{"compound": "WC-type MoP", "system": "+2.4% biaxial strain parallel to (0001)", "method": "optB88-vdW", "calculated band gap E_g [eV]": 0.0, "measured": "unstrained MoP (P-6m2): band gap 0 eV (a metal, no gap)"}
{"compound": "GeSi2O6", "space_group": "No. 5", "method": "LDA+U", "calculated band gap E_g [eV]": 4.2}
{"compound": "rutile SnO2", "space_group": "No. 136", "system": "-1.2% biaxial strain parallel to (110)", "method": "DFT (PBE)", "calculated band gap E_g [eV]": 0.9, "measured": "SnO2 (P42/mnm): band gap 3.6 eV (n-type)"}
{"compound": "ZrSnS2Se2", "space_group": "No. 156", "system": "uniaxial [1-100] strain of +2%", "method": "DFT (PBEsol)", "calculated band gap E_g [eV]": 0.4}